First-principles data

1. Sb₂O₂ClBr, sheet: LDA electron affinity 5.45 eV
2. MnNbO₄ [Cmmm, No. 65]: PBEsol (remark: not the ground state) volume 11.1 Å³/atom
3. SnSiC₂ [P3m1, No. 156]: PBEsol bulk modulus 170 GPa
4. PdPb2 [I4/mcm], +1.5% biaxial strain in the (001) plane: PET-OMat-S (machine-learned potential) volume 24.8 Å³/atom [observed: unstrained PdPb2 (I4/mcm): volume = 22.95 Å³/atom (diffraction)]